DFT results

## tetragonal NbNi$_{2}$ (No. 139)
DFT-r2SCAN results
elastic constant C13: 146.1 GPa
elastic constant C33: 393.2 GPa
elastic constant C44: 75.39 GPa
Poisson's ratio (Hill average): 0.351

## tetragonal UAsTe (No. 129), +1.5% biaxial strain in the (001) plane
DFT-PBEsol results
net magnetic moment: 0.73 μB/atom
expt.: unstrained UAsTe (I4/mmm): saturation moment per atom 0.43 μB (magnetization)

## Mg2Hg2ZnSe5 (R3m)
PET-OMat-S (machine-learned potential) results
lowest optical phonon at the zone centre (negative if imaginary): 21.71 cm⁻¹

## orthorhombic ZrPtSb (No. 62)
DFT-r2SCAN results
remark: doubtful: it relaxed to a cell whose proportions differ from the given one's by over 8%
density of states within about 0.4 eV of the Fermi level: 0.599 states/eV per atom
shear modulus (Hill average): 30.29 GPa
Young's modulus (Hill average): 84.92 GPa
Poisson's ratio (Hill average): 0.402
longitudinal speed of sound in a polycrystal: 4.060 km/s
transverse speed of sound in a polycrystal: 1.643 km/s

## InHgO (Cmme)
PBEsol+D3 results
density of states within about 0.2 eV of the Fermi level: 0.344 states/eV per atom

## Hg3Zn5S7Se (P3m1)
BEEF-vdW results
mean electron effective mass: 0.10 m_e

## trigonal In$_{5}$GaP$_{3}$Sb$_{3}$ (No. 156), +2.4% uniaxial strain along [0001]
DFT-PBEsol results
volume: 29.2 Å³/atom

## orthorhombic Co$_{5}$NiSn$_{6}$ (No. 65)
SOGGA11 results
calculated band gap: 0.00 eV

## monoclinic C$_{5}$H$_{8}$Te$_{3}$ (No. 15)
r²SCAN+D3(BJ) results
calculated smallest direct gap: 1.099 eV

## Ba3Sn2Ge2 (Immm), on the lattice of Ba3Ga2Ge2
AM05 results
calculated band gap: 0.00 eV

## U3Si2C2 (I4/mmm)
HISS results
remark: doubtful: it relaxed to a cell whose proportions differ from the given one's by over 8%
density of states within about 0.2 eV of the Fermi level: 0.294 states/eV per atom
spin polarisation near the Fermi level: 21.09 %
largest spin moment on one atom: 2.738 μB

## trigonal AgCuAu$_{3}$Sn$_{3}$ (No. 156), +3% biaxial strain in the (10-10) plane
vdW-DF2 results
calculated band gap: 0.00 eV